{"formula": "AlTi7N2", "sg": "Fm-3m", "xc": "r²SCAN", "density ρ [g/cc]": 4.572, "average nearest-neighbor distance [Å]": 2.240, "a-axis length [Å]": 8.275, "average distance from the Al site to its 12 nearest neighbors [Å]": 2.926}
{"formula": "Co2TiGe", "sg": "Fm-3m", "xc": "r²SCAN", "volume per atom [Å³/atom]": 12.2}
{"formula": "MgTe", "sg": "R3m", "case": "-0.5% biaxial strain in the (0001) plane", "xc": "GGA-PBEsol", "volume per atom [Å³/atom]": 33.2, "lab value": "unstrained MgTe (P63mc): volume 32.42 Å³/atom (diffraction)"}
{"formula": "ZrSi3CGe3", "sg": "Amm2", "xc": "HSE", "remark": "doubtful", "near-Fermi-level density of states (DOS, window half-width ≈ 0.2 eV) [states/eV per atom]": 0.335}
{"formula": "VZnAgO4", "sg": "I-4", "case": "+1.6% biaxial strain in the (100) plane", "xc": "TASK", "theoretical minimum direct band gap [eV]": 3.023}
{"formula": "RbK3In4Pb2Sn2", "sg": "I4mm", "xc": "HSE", "theoretical electronic band gap [eV]": 0.00}
{"formula": "AlGaSe3", "sg": "R32", "xc": "rMGGAC", "directional harmonic mean hole mass ⟨1/mh*⟩⁻¹ [m0]": 0.542}
{"formula": "FeRh4", "sg": "I4/m", "xc": "r²SCAN+rVV10", "remark": "not the ground state", "net spin moment [μB per atom]": 0.83}
{"formula": "SbSBr", "sg": "C2/m", "case": "at 2 GPa", "xc": "HSE06+D3", "theoretical electronic band gap [eV]": 2.04, "lab value": "SbSBr (Pnma) at ambient pressure: optical gap 2.2 eV (approximate, light absorption)"}
{"formula": "KNa2BN2", "sg": "I4/mmm", "xc": "PET-OMAD-S (machine-learned potential)", "heat of formation [eV atom⁻¹]": -0.55}
{"formula": "CdCo2ZrHf", "sg": "C2", "xc": "PBEsol+DMFT", "maximum PM-phase persistent d-shell moment [μ_B]": 0.213, "largest equal-time local magnetic moment of any d shell [μ_B]": 1.439, "quasiparticle mass enhancement": 1.270}
{"formula": "PtIrCaO6", "sg": "P312", "xc": "r²SCAN+rVV10", "heat of formation [eV atom⁻¹]": -1.34}
{"formula": "YZn3Cu2", "sg": "Cmmm", "xc": "r²SCAN", "volume per atom [Å³/atom]": 15.7}
{"formula": "NiTiAl2", "sg": "P3m1", "xc": "HSE", "Debye temperature from elastic constants [K]": 335.1}
{"formula": "cubic spinel In2CdO4", "case": "+1% biaxial strain in the (110) plane", "xc": "PBEsol+D3(BJ)", "theoretical electronic band gap [eV]": 0.88}
{"formula": "CuCaF6", "sg": "R-3", "xc": "WC", "theoretical electronic band gap [eV]": 0.00}
{"formula": "ScHf3Ti2", "sg": "P-62m", "xc": "GGA-PBEsol", "compression modulus [GPa]": 103}
{"formula": "Ga2NiFe5", "sg": "I4/mmm", "case": "-1% biaxial strain in the (100) plane", "xc": "r²SCAN", "net spin moment [μB per atom]": 1.57}
{"formula": "PbRhTiLi", "sg": "F-43m", "case": "at 5 GPa", "xc": "DD-r²SCANH", "theoretical minimum direct band gap [eV]": 1.832}
{"formula": "Sn2CaS3", "sg": "I4/mmm", "xc": "r²SCAN", "lowest zone-centre optic mode frequency (negative when imaginary) [1/cm]": -79.58}
{"formula": "Ga2Zn2LuSr", "sg": "P-3m1", "xc": "r²SCAN", "density ρ [g/cc]": 6.815, "average nearest-neighbor distance [Å]": 2.764, "a-axis length [Å]": 4.416, "c lattice constant [Å]": 7.688, "average distance from the Lu site to its 12 nearest neighbors [Å]": 2.970}
{"formula": "ScAgGa", "sg": "Imm2", "xc": "GGA-PBEsol", "Debye temperature from elastic constants [K]": 336.8}
{"formula": "WHf2", "sg": "C2/m", "xc": "AM05", "theoretical electronic band gap [eV]": 0.00}
{"formula": "Nb5HfN6", "sg": "P-6m2", "xc": "r²SCAN", "heat of formation [eV atom⁻¹]": -1.39}
{"formula": "Al2ZnTa", "sg": "I-4m2", "xc": "r²SCAN+rVV10", "near-Fermi-level density of states (DOS, window half-width ≈ 0.2 eV) [states/eV per atom]": 0.315, "⟨vF⟩ [10⁵ m/s]": 6.015}
{"formula": "GaInV10", "sg": "C2/m", "xc": "r²SCAN", "volume per atom [Å³/atom]": 14.0}
{"formula": "AgCu2Ru", "sg": "F-43m", "xc": "PET-OMat-S (machine-learned potential)", "remark": "doubtful: the cell is unstable against strain in DFT", "C11 [GPa]": 133.8, "C12 [GPa]": 150.4, "C44 [GPa]": 63.67}
{"formula": "Y4Si3Ge5", "sg": "C2", "xc": "rev-vdW-DF2", "near-Fermi-level density of states (DOS, window half-width ≈ 0.4 eV) [states/eV per atom]": 0.371}
{"formula": "Ga2ZnSTe2Se", "sg": "P1", "case": "+1.6% biaxial strain in the (100) plane", "xc": "PBEsol+U+SOC", "theoretical minimum direct band gap [eV]": 0.825}
{"formula": "Cu3Ag5", "sg": "P4/mmm", "xc": "TM", "near-Fermi-level density of states (DOS, window half-width ≈ 0.2 eV) [states/eV per atom]": 0.283}
{"formula": "MgLi2Br2Cl2", "sg": "Cmmm", "xc": "PET-OMat-S (machine-learned potential)", "volume per atom [Å³/atom]": 22.1}
{"formula": "zinc-blende InSb", "xc": "GGA-PBEsol", "volume per atom [Å³/atom]": 34.6, "lab value": "volume 34.12 Å³/atom (diffraction)"}